ordered VTa₀.₅Nb₀.₅S₄ in C2/m, monoclinic
functional: r²SCAN
theoretical band gap: 0.00 eV

SnNi₃ in Pmmn, orthorhombic
functional: GGA-PBE
volume: 13.0 Å³ per atom
measured: SnNi3 (Fm-3m): volume = 13.37 Å³/atom (diffraction)

ZrCrCN in R3m, rhombohedral, -1.5% isotropic strain within the (0001) plane
functional: SevenNet-0 (machine-learned potential)
remark: not the ground state
volume: 10.5 Å³ per atom

MoTiS₂Te₂ in P-6m2, hexagonal, +1.5% biaxial (0001) strain at constant perpendicular cell length
functional: r2SCAN+rVV10
density of states within about 0.2 eV of the Fermi level: 0.580 states/eV per atom
spin polarisation near the Fermi level: 46.11 %
largest spin moment on one atom: 0.226 μB

Rb5PI2 in P4/mmm
functional: GGA-PBEsol
volume: 60.7 Å³ per atom

ordered Al₀.₅Ga₀.₅Sb in P3m1, trigonal
functional: PET-OMAD-S (machine-learned potential)
lowest optical phonon at the zone centre (negative if imaginary): 43.50 cm⁻¹

ordered Hf₀.₇₅Ti₀.₂₅O₂ in P-4m2, tetragonal
functional: r²SCAN
theoretical smallest direct gap: 2.765 eV

Ni₂SbAsO₆ in Cmcm, orthorhombic
functional: PBE+U
net moment: 0.00 μB per atom